Simulation summary

Q: What does PBE give for RhSi (P21/c) (-3.6% uniaxial strain along [001], other dimensions held)?
A: The energy relative to the unstrained structure is 18.22 meV per atom and the uniaxial normal stress (compression negative) is -12.20 GPa.

Task: estimate the PBEsol result for hexagonal CoRh (P-6m2, no. 187).
Answer: ρ 11.03 g/cm³, nearest-neighbor distance averaged over all atoms 2.496 Å, lattice parameter along the a axis 2.609 Å and c lattice constant 16.54 Å

Task: estimate the PBEsol result for monoclinic W<sub>2</sub>TaTiN<sub>4</sub> (P2/m, no. 10) (at a pressure of 2.5 GPa).
Answer: DOS within ~0.2 eV of E<sub>F</sub> 0.524 states/eV per atom

Task: estimate the PBE+D3(BJ) result for rhombohedral BiAuSeTe (R3m, no. 160).
Answer: theoretical VBM–CBM gap 0.00 eV

As measured, CsO2 (I4/mmm) at ambient pressure has a volume of 24.55 Å³/atom (diffraction).
Q: What does PBE give for tetragonal caesium superoxide (at a pressure of 1 GPa)?
A: The average volume per atom is 23.2 Å^3/atom.

Q: What does PBE give for monoclinic calcium bromide chloride (CaBrCl) (P2/m, no. 10) ((001) plane strained biaxially by +1.2%)?
A: The theoretical direct band gap is 4.838 eV.

Task: estimate the PBEsol result for PtPdGe2 (P21).
Answer: formation energy per atom -0.36 eV/atom

Task: estimate the PBE+D3(BJ) result for hexagonal SbVP<sub>2</sub>Cl<sub>2</sub> (P-6m2, no. 187).
Answer: formation energy per atom -0.32 eV/atom

Task: estimate the PBEsol result for a sheet of CuO (on the lattice of SnO).
Answer: nearest-neighbor distance averaged over all atoms 1.822 Å, out-of-plane distance between the outermost atoms 1.786 Å and mean distance between the copper site and the 3 closest atoms 1.846 Å

Q: What does PBE+D3(BJ) give for NbMo3S8 (Imm2) (+0.8% biaxial strain in the (010) plane)?
A: The lattice parameter along the a axis is 3.217 Å, the lattice parameter b is 23.80 Å, the c lattice constant is 5.575 Å, the ρ is 4.957 g/cm³, the nearest-neighbor distance averaged over all atoms is 2.414 Å and the shortest Nb–X distance (X in the first shell) is 2.440 Å.

Q: What does optB88-vdW give for cubic yttrium platinum bismuth (YPtBi) (F-43m, no. 216) (-2% [111] uniaxial strain) (remark: doubtful: the gap is so narrow that the bands may be crossed or inverted)?
A: The theoretical direct band gap is 0.146 eV.

Q: What does PBEsol+D3(BJ) give for orthorhombic Au<sub>2</sub>Na<sub>4</sub>SbAs (Amm2, no. 38) (cell parameters taken from Na<sub>4</sub>Ag<sub>2</sub>SbAs)?
A: The theoretical direct band gap is 0.378 eV.

Q: What does PBEsol give for ZrSiO4 (P63mc) (+3% biaxial strain in the (0001) plane, other dimensions held)?
A: The theoretical direct band gap is 5.051 eV.

Q: What does PBE give for orthorhombic HfGe<sub>2</sub>NbO<sub>8</sub> (Pmm2, no. 25) (remark: doubtful: it includes the strain energy of another functional's geometry)?
A: The formation energy per atom is -2.09 eV/atom.

Q: What does LDA (VWN) give for orthorhombic NiMnCoFe (Pmmm, no. 47) (remark: doubtful)?
A: The average Fermi velocity is 2.006 10⁵ m/s.

Q: What does PBEsol give for tetragonal GaInP<sub>2</sub> (P-4m2, no. 115) (cell parameters taken from InGaAs<sub>2</sub>) (remark: doubtful)?
A: The elastic stiffness c44 is 44.19 GPa, the polycrystalline Poisson's ratio ν (Hill average) is 0.147, the longitudinal sound speed in the polycrystalline material is 4.666 km s⁻¹, the aggregate shear-wave velocity V<sub>S</sub> is 3.003 km s⁻¹ and the Debye characteristic temperature from elastic data is 334.1 K.

Task: estimate the SCAN result for orthorhombic Ta<sub>2</sub>TiZrSi<sub>2</sub> (Amm2, no. 38) (at a pressure of 6 GPa).
Answer: DOS within ~0.2 eV of E<sub>F</sub> 0.750 states/eV per atom

Q: What does r²SCAN+D3(BJ)-ATM give for tetragonal ZrCs<sub>2</sub>BrI<sub>5</sub> (I4mm, no. 107)?
A: The average volume per atom is 43.1 Å^3/atom.

Task: estimate the PBE result for orthorhombic AgMgN (Pnma, no. 62).
Answer: DOS within ~0.4 eV of E<sub>F</sub> 0.162 states/eV per atom

Task: estimate the rigid-ion Morse (force field) result for tetragonal Ti<sub>2</sub>SnSr<sub>3</sub>O<sub>9</sub> (P4/mmm, no. 123).
Answer: elastic stiffness c44 110.4 GPa

Task: estimate the PBEsol result for In2Al3NP4 (R3m) (at 4 GPa).
Answer: volume change -4.310 %

Q: What does PBE give for orthorhombic CdGeCS (Pmm2, no. 25) (remark: without LO-TO splitting)?
A: The highest-frequency Γ mode without LO–TO splitting is 661 cm-1.

Q: What does MACE-MPA-0 (machine-learned potential) give for cubic nickel(II) chromite (NiCr<sub>2</sub>O<sub>4</sub>) (Fd-3m, no. 227) ((001) plane strained biaxially by +4.5%)?
A: The energy relative to the unstrained structure is 37.83 meV per atom and the half-trace of the in-plane stress tensor (compression negative) is 12.31 GPa.

Q: What does r2SCAN give for orthorhombic lead hafnium oxide (PbHfO<sub>3</sub>) (Amm2, no. 38)?
A: The reciprocal of the direction-averaged inverse hole effective mass is 0.590 m_e.